First-principles data

| crystal | space group | case | experimental value | theory | remark | result |
|---|---|---|---|---|---|---|
| CoGe<sub>2</sub>Hf<sub>2</sub> | C2/m, No. 12 | at a pressure of 15 GPa | - | r2SCAN | - | unit cell dimension a 9.512 Å; lattice constant b 3.834 Å; calculated density 12.43 g/cm³; average nearest-neighbor distance 2.418 Å; average Hf-site bond length (first coordination sphere) 2.878 Å |
| L10 NiFe | P4/mmm | +0.75% uniaxial strain along [110] | - | PBEsol | - | mean transverse strain ε<sub>trans</sub> -0.277 % |
| Ag<sub>2</sub>In<sub>2</sub>MgSr | P-3m1, No. 164 | (0001) plane strained biaxially by +1%, remaining dimensions unchanged | - | r2SCAN+SOC | doubtful | elastic strain energy 2.260 meV atom⁻¹ |
| CuGaNi<sub>2</sub> | P4/mmm, No. 123 | - | - | LDA | - | ΔH<sub>f</sub> -0.3 eV per atom |
| NbS | P6<sub>3</sub>/mmc, No. 194 | wurtzite-type initial configuration | - | GFN1-xTB (tight binding) | - | mean density of states in a window of roughly ±0.2 eV centred on E<sub>F</sub> 3.660 states/eV per atom; average v<sub>F</sub> 0.881 10⁵ m/s |
| CoPt<sub>2</sub> | I4<sub>1</sub>/amd, No. 141 | treated as non-magnetic | - | PBEsol | doubtful: two programs disagree under PBEsol | energy relative to the ferromagnetically initialized state 354.5 meV per Co atom |
| CS<sub>2</sub> | P4<sub>2</sub>/mnm, No. 136 | at a pressure of 3 GPa | - | mBJ | - | computed band-gap energy 2.8 eV |
| In<sub>6</sub>PbSr<sub>2</sub> | P-3m1, No. 164 | - | - | MACE-MPA-0 (machine-learned potential) | - | stiffness matrix element C44 4.44 GPa; Poisson's ratio from the Hill-averaged bulk and shear moduli 0.441; v<sub>L</sub> (polycrystal) 2.304 km s⁻¹; transverse wave speed c<sub>T</sub> in a polycrystalline solid 0.749 km s⁻¹; Debye characteristic temperature from elastic data 80.98 K |
| α-cristobalite GeO<sub>2</sub> | - | - | GeO2 (amorphous): longitudinal speed of sound = 3.61 km/s (290 K), transverse speed of sound = 2.21 km/s (290 K); GeO2 (rutile, P42/mnm): Debye temperature = 773.3 K (293 K, from elastic constants, Hill average of single-crystal elastic constants, ultrasonic pulse) | HSE06 | - | stiffness matrix element C33 42.12 GPa; stiffness matrix element C44 47.00 GPa; v<sub>L</sub> (polycrystal) 3.830 km s⁻¹; transverse wave speed c<sub>T</sub> in a polycrystalline solid 2.678 km s⁻¹; Debye characteristic temperature from elastic data 346.5 K |
| AsLi<sub>3</sub>SSe<sub>3</sub> | Cc, No. 9 | - | - | HSE12 | - | computed band-gap energy 0.0 eV |
| Ag<sub>2</sub>InSn<sub>4</sub> | C2/m, No. 12 | - | - | r2SCAN | - | calculated density 7.581 g/cm³; average nearest-neighbor distance 2.956 Å; unit cell dimension a 13.74 Å; lattice constant b 4.513 Å; lattice parameter c 6.020 Å; lattice parameter β (conventional cell) 109.0 deg |
| HInS | Pm, No. 6 | - | - | RPA@r2SCAN | doubtful: it includes the strain energy of another functional's geometry | ΔH<sub>f</sub> -0.5 eV per atom |
| S<sub>3</sub>SeTe<sub>4</sub>Ti<sub>4</sub> | Cm, No. 8 | - | - | r2SCAN+D3(BJ) | - | ΔH<sub>f</sub> -1.2 eV per atom |
| BiNaO<sub>6</sub>Sn<sub>2</sub> | P4/mmm, No. 123 | - | - | r2SCAN+rVV10 | - | effective mass of electrons 0.48 m0 |
| C<sub>14</sub>H<sub>10</sub> | P2<sub>1</sub>, No. 4 | at a pressure of 4 GPa | C14H10 (P21) at ambient pressure: highest zone-centre phonon = 3088 cm⁻¹ (295 K, Raman scattering) | r2SCAN+D3(BJ) | without LO-TO splitting | highest optical phonon frequency at Γ 3261 1/cm |
| C<sub>3</sub>ScTl<sub>3</sub> | P6<sub>3</sub>/mmc, No. 194 | - | - | PBEsol | - | softest optical mode frequency at q = 0 (negative if unstable) -172.0 1/cm |